compound & symmetry & theory & result & measured \\
\hline
RbSn2Br5 & I4/mcm & r2SCAN+rVV10 & volume 31.9 Å³ per atom & - \\
CeRu2Si2 & I4/mmm & PBE+D3 & lattice constant a 4.158 Å; lattice constant c 9.576 Å & a = 4.197, c = 9.797 Å (body-centred tetragonal ThCr2Si2 type, diffraction) \\
Sr(NO$_{3}$)$_{2}$ & Pa-3 & RPBE & volume 15.2 Å³ per atom & volume = 13.09 Å³/atom (diffraction) \\
FePS$_{3}$ & C2/m & HSE & formation energy -0.55 eV per atom & - \\